Simulation summary

Within SCAN, neutral antisite Ge on the Si sublattice (next to 4 Si) in GeSi₂ (space group Imm2, #44) (Si-rich case, periodic cell with 30 atoms) (remark: doubtful: it includes the strain energy of another functional's geometry) is found to have an E_f of 0.01 eV.
lonsdaleite elemental silicon was studied in HSE06@PBE, where its calculated electronic band gap equals 0.97 eV. In the lab, it shows a band gap of 1.2 eV (4-layer polytype, optical transmission).